Calculated properties

crystal & space group & system & functional & volume [A^3/atom] & experimental value \\
\hline
SrCu2O2 & I41/amd & +1.6% uniaxial strain along [110] & r²SCAN+D4 & 14.5 & - \\
Y2AlN3 & Immm & - & AM05 & 12.6 & - \\
BiCsSr & P4/nmm & - & r²SCAN & 50.6 & - \\
CuGdOSe & P4/nmm & - & MACE-MPA-0 (machine-learned potential) & 17.2 & - \\
Mo₂SSe₂Te₃W & Cm & - & rev-vdW-DF2 & 23.8 & - \\
AlB₂GaO₇Sr & R3 & under biaxial strain of -1.5% in the (0001) plane & HSE & 14.1 & - \\
HfMoTiN3 & P-3m1 & - & r²SCAN+D3(BJ) & 10.3 & - \\
FeGe₃Mn₂ & Cmmm & - & r²SCAN & 14.9 & - \\
Cd₂HgTe₃ & P3m1 & - & vdW-DF3-opt1 & 34.7 & - \\
BaCu₂Ga & C2/m & - & r²SCAN+SOC & 22.4 & - \\
BiLi₂LuTe₄ & P2/m & - & GGA-PBEsol & 27.7 & - \\
TiGe & Cmcm & - & r²SCAN & 16.0 & - \\
Ge₂W & I4/mmm & uniaxial strain ∥ [110]: -1% & HSE & 14.8 & - \\
P₂W & C2/m & uniaxial strain ∥ [100]: +3% & SG4 & 14.6 & unstrained P2W (C2/m): volume = 14.60 Å³/atom (diffraction) \\
AgHf₂Pd₃ & P4mm & - & r²SCAN & 17.2 & - \\
LaMgNS & R3m & - & PET-MAD-S 1.6 (machine-learned potential) & 18.2 & - \\
Y₃Zr & Pm3̄m & - & r²SCAN & 29.8 & - \\
Ca₂LaNiSr & P4/mmm & - & GGA-PBEsol & 34.7 & - \\
AgAlCo₂ & P3m1 & uniaxial strain ∥ [11̄00]: -1% & r²SCAN & 13.4 & - \\
PtScZn & P6̄2m & - & PET-MAD-S 1.6 (machine-learned potential) & 17.2 & - \\
Ti₃W & Cmmm & - & r²SCAN+SOC & 16.6 & - \\
hexagonal perovskite BaNiO₃ & - & - & OFR2 & 12.9 & volume = 13.20 Å³/atom (diffraction) \\
BInSb₂ & P4̄m2 & uniaxial strain ∥ [001]: -0.8% & DFT-LDA & 24.4 & - \\
CuMoNbRu & P2/m & - & r²SCAN & 14.6 & - \\
Cd₃S₃Se₂Zn₂ & R3m & - & r²SCAN & 24.3 & - \\
AuBaGaZn₂ & Imm2 & at 2 GPa & HISS+SOC & 21.9 & - \\
Ga₂In₃P₇Tl₂ & R3m & - & HSE03 & 24.7 & - \\
Al₄Mo & I4/m & - & GGA-PBEsol & 15.1 & - \\
IrPt₃Sn₈ & Pm3̄m & - & HSE & 22.0 & - \\
SnGe & P63mc & -0.5% uniaxial strain along [0001] & r²SCAN & 28.6 & - \\
Al₂MgSrZn & Imm2 & - & r²SCAN & 22.7 & - \\
B₈Lu₃Sc & P6/mmm & - & rev-vdW-DF2 & 10.8 & - \\